A neutral O vacancy defect (next to 1 Te) in SrTeO4 [C2/c] (24-atom cell, from the pure elements) was studied in PBEsol, where its formation energy equals 1.5 eV.

Within rVV10, a (001) slab of Pt2Ni [I4/mmm] (5.5 Å film) is found to have a surface formation energy of 1.9 J m⁻².

A (100) slab of CuTa2O6 [P-1] (3.6 Å film) was studied in LDA+U (remark: not the ground state), where its magnetic moment per atom equals 0.1 μB per atom.

Within vdW-DF3-opt2, stannite Cu2ZnGeTe4 (remark: doubtful: it includes the strain energy of another functional's geometry) is found to have a heat of formation of -0.1 eV per atom.

The neutral Cl self-interstitial in Tl2MnCl2Br4 [I4/mmm] (36-atom cell) was studied in PBEsol+DMFT, where its long-time d-shell moment in the paramagnet (maximum over sites) equals 3.382 μ_B and its largest instantaneous d-shell magnetic moment equals 3.583 μ_B.

A (100) slab of RbAuS2 [P4/mbm] (15.3 Å film) was studied in rev-vdW-DF2, where its electron affinity χ equals 4.5 eV.

Within M06-SX, LiAgHgSiSe4 [Pc] is found to have a computed band gap E_g of 2.0 eV.

Within PBEsol, La-site K in La2CuO4 [Cmce] (1 in 8) is found to have a substitution energy E_sub of 5.2 eV.

Zr3Pd5 [P4/mmm] was studied in BEEF-vdW, where its density of states within about 0.2 eV of the Fermi energy equals 0.596 states/eV per atom.

Within r²SCAN, Ba5SrS5O [Cm] is found to have a volume of 30 Å³/atom.

Ta2AuAl [P4/mmm] was studied in r²SCAN, where its unit-cell edge length a equals 2.861 Å, its length of lattice vector c equals 8.216 Å, its mass per unit volume equals 14.46 g/cm3, its mean nearest-neighbour distance equals 2.823 Å and its minimum atomic pair distance r_min equals 2.810 Å.

Within SevenNet-l3i5+D3(BJ) (machine-learned potential), HfSe2 [Pca21] is found to have a heat of formation of -1.2 eV per atom.

Within r2SCAN+D3(BJ), BaGeAsP [I212121] (remark: doubtful: it includes the strain energy of another functional's geometry) is found to have a heat of formation of -0.7 eV per atom.

A (010) slab of orthorhombic AgGaS2 (7.9 Å film) was studied in HSE06, where its computed smallest valence-to-conduction band gap at the same k-point equals 2.865 eV. Measurements on AgGaS2 (Pna21) find a band gap of 2.7 eV (nanostructure, 295 K, optical absorption).

Within r²SCAN, Sc3MnS6 [R3] is found to have a unit-cell edge length a of 6.367 Å and a length of lattice vector c of 17.40 Å.

The (110) surface of LiTl [Pm-3m] (21.7 Å film) was studied in r2SCAN+SOC, where its workfunction equals 3.6 eV.

YRuZn2 [I4/mmm] was studied in PBEsol, where its elastic constant C13 equals 98.59 GPa, its elastic constant C33 equals 149.5 GPa, its elastic constant C44 equals 56.75 GPa, its polycrystalline Poisson's ratio ν (Hill average) equals 0.369, its polycrystalline P-wave velocity equals 4.519 km/s and its aggregate shear-wave velocity V_S equals 2.057 km/s.

Ba substituting for Ca (site 3 of 5) in SrCa11 [P4/mmm] (1 in 22) was studied in r²SCAN, where its substitution energy E_sub equals 0.2 eV.

A neutral Co-on-Rh antisite (site 2 of 2) in Rh2CoAl4 [P4/mmm] (28-atom cell, from the pure elements) was studied in HSE06 (remark: doubtful: it includes the strain energy of another functional's geometry), where its formation energy equals 2.0 eV.

A (10-10) slab of RbTlI2 [R-3m] (8.7 Å film) was studied in optB86b-vdW, where its computed smallest valence-to-conduction band gap at the same k-point equals 2.449 eV.

Within GAM, Sr2Cu2BiSb [C2/m] (remark: doubtful: it includes the strain energy of another functional's geometry) is found to have an excess enthalpy over a mechanical mixture of P63/mmc SrCuBi and P63/mmc SrCuSb of 2.805 meV per atom.

Pd5Au7 [C2/m] was studied in r²SCAN, where its heat of formation equals -0.1 eV per atom.

K2Pb2AsSb [P3m1] was studied in PBEsol, where its θ_D from elastic constants equals 150.4 K.

A (11-20) slab of Hf3N4 [R-3m] (8.5 Å film) was studied in r²SCAN, where its valence band maximum below the vacuum level equals 3.4 eV.

A neutral Po vacancy in FrYPo2 [P63/mmc] (32-atom cell, from the pure elements) was studied in mBEEF (remark: doubtful: it includes the strain energy of another functional's geometry), where its formation energy equals 3.7 eV.

Nb2CSi [P63/mmc] was studied in PBEsol, where its heat of formation equals -0.7 eV per atom.

Within vdW-DF2, a (010) slab of TaMn2B4 [Immm] (7.8 Å film) is found to have a workfunction of 5.2 eV.

Mg-site Be in ordered Mg0.25Zn0.75S [I-42m] (1 in 4) was studied in r²SCAN, where its computed widest gap in the density of states around E_F equals 3.082 eV and its computed highest occupied to lowest unoccupied eigenvalue gap equals 3.082 eV. Experimentally, Mg0.25Zn0.75S (alloy, P63mc) has a band gap of 3.95 eV (film, 300 K, optical transmission).

A (11-20) slab of MgCd3STe3 [P3m1] (11.1 Å film) was studied in N12-SX, where its computed smallest valence-to-conduction band gap at the same k-point equals 2.402 eV.

A (110) slab of NbAu4Ag [P4/mmm] (8.1 Å film) was studied in r2SCAN+SOC, where its density of states within about 0.2 eV of the Fermi energy equals 0.566 states/eV per atom.

Within PBEsol, a (001) film of RhSb (about 10 Å thick, with As for the outermost Sb) (remark: doubtful) is found to have a density of states within about 0.2 eV of the Fermi energy of 0.511 states/eV per atom.

Within LDA, the (110) surface of CrGeO4 [I41md] (8.8 Å film) (remark: doubtful: it includes the strain energy of another functional's geometry) is found to have a surface formation energy of 1.5 J m⁻².